At the PBEsol+D3 level, ordered Cd0.75Zn0.25Te0.5Se0.5 in #35 shows an energy of formation of -0.43 eV per atom.
In the lab, PtF4 (Fdd2) shows a formation enthalpy of -681.2 kJ/mol (at 298 K, by solution calorimetry). According to WC, PtF4 (platinum tetrafluoride) in #43 (remark: doubtful: it includes the strain energy of another functional's geometry) has an energy of formation of -1.26 eV per atom.
At the r²SCAN level, MnFe3 in #221 (remark: doubtful) shows an energy of formation of 0.67 eV per atom.
At the GGA-PBE level, KAuO2 (potassium aurate) in #14 shows an energy of formation of -0.78 eV per atom.